Computed values

SevenNet-0 (machine-learned potential) predicts that GdZnTl in P63/mmc (+1.6% biaxial strain in the (0001) plane) has a volume of 24.1 Å³ per atom.

Tersoff (force field) gives tetragonal GeSi5 in I-4m2 (under biaxial strain of -0.5% in the (110) plane) a volume of 20.3 Å³ per atom.

DFT-PBEsol gives orthorhombic Zn3SSe2 in Cmc21 (under biaxial strain of -3% in the (100) plane) a volume of 20.6 Å³ per atom.

GFN1-xTB (tight binding) predicts that monoclinic ordered MoS1.25Se0.75 in Cm (under biaxial strain of -2.4% in the (100) plane) (remark: doubtful: it relaxed to a cell whose proportions differ from the given one's by over 8%) has a volume of 17.9 Å³ per atom.

DFT-r2SCAN predicts that monoclinic In6AlN2As5 in Cm has a volume of 23.3 Å³ per atom.

WC gives monoclinic ordered TiGe0.25Si1.75 in C2 a volume of 14.1 Å³ per atom.

DFT (LDA) gives hexagonal LiIO3 (+1% uniaxial deformation along [0001]) a volume of 12.2 Å³ per atom. When unstrained LiIO3 (P63) is measured, the volume is 13.44 Å³/atom (diffraction).

CHGNet 0.3.0 (machine-learned potential) gives L21 Co2MnGa a volume of 11.7 Å³ per atom.

MACE-MPA-0 (machine-learned potential) predicts that rhombohedral ordered In0.5Al0.5As0.5Sb0.5 in R3m has a volume of 29.6 Å³ per atom.

DFT-r2SCAN gives tetragonal ordered Sn0.75Ge0.25O2 in I-42m (at 10 gigapascals) a volume of 10.3 Å³ per atom.

PBE+U predicts that orthorhombic SrEu2Cd8Sn3 in Pnnm has a volume of 27.3 Å³ per atom.

DFT-PBEsol predicts that orthorhombic FeCo2Pt in Pmmm has a volume of 12.0 Å³ per atom.

MACE-MPA-0 (machine-learned potential) gives TiMn2 Laves phase a volume of 12.7 Å³ per atom. Measurements on TiMn2 (P63/mmc) find a volume of 13.38 Å³/atom (diffraction).

rev-vdW-DF2 gives trigonal Ge2Si in P3m1 (under biaxial strain of +1.5% in the (0001) plane) a volume of 23.2 Å³ per atom.

EAM (force field) predicts that orthorhombic Co2Ni3Al5 in Cmmm has a volume of 13.2 Å³ per atom.

PET-OMat-S (machine-learned potential) predicts that Si3P4 in P63/m has a volume of 21.8 Å³ per atom.